First-principles data

At the PET-OMat-S (machine-learned potential) level, Ta5Nb3C8 (R-3m) shows a bulk elastic modulus of 302 GPa.

According to r2SCAN, LaY3Ni4O10 (Pm) has a bulk elastic modulus of 164 GPa.

At the PBEsol level, In<sub>3</sub>Ga<sub>2</sub>As<sub>2</sub>Sb<sub>3</sub> (I-4m2) shows a bulk elastic modulus of 50 GPa.

According to PET-OMat-S (machine-learned potential), V9Mo2 (C2/m) has a bulk elastic modulus of 181 GPa.

At the MACE-MPA-0+D3(BJ) (machine-learned potential) level, Al3Ga2NP4 (P1) shows a bulk elastic modulus of 106 GPa.

At the PBEsol level, Ba2MnO3 (C2/c) (remark: not the ground state) shows a bulk elastic modulus of 81 GPa.

At the SevenNet-0 (machine-learned potential) level, Nb<sub>3</sub>Ni (Pm-3n) shows a bulk elastic modulus of 181 GPa.

According to PET-OMat-S (machine-learned potential), MgZnGa<sub>4</sub>Se<sub>6</sub>Te<sub>2</sub> (C2) has a bulk elastic modulus of 33 GPa.

According to PET-OMat-S (machine-learned potential), YNi<sub>6</sub>Ge<sub>6</sub> (P6/mmm) has a bulk elastic modulus of 130 GPa.

According to r2SCAN, KMgSbCl<sub>6</sub> (P312) has a bulk elastic modulus of 17 GPa.

Measurements on GaSe (P-6m2) find a bulk modulus of 35.5 GPa (synchrotron X-ray diffraction in a diamond anvil cell). According to PBEsol, GaSe (Fm-3m) has a bulk elastic modulus of 67 GPa.

According to Stillinger-Weber (force field), HgZn3SSe3 (Cm) has a bulk elastic modulus of 69 GPa.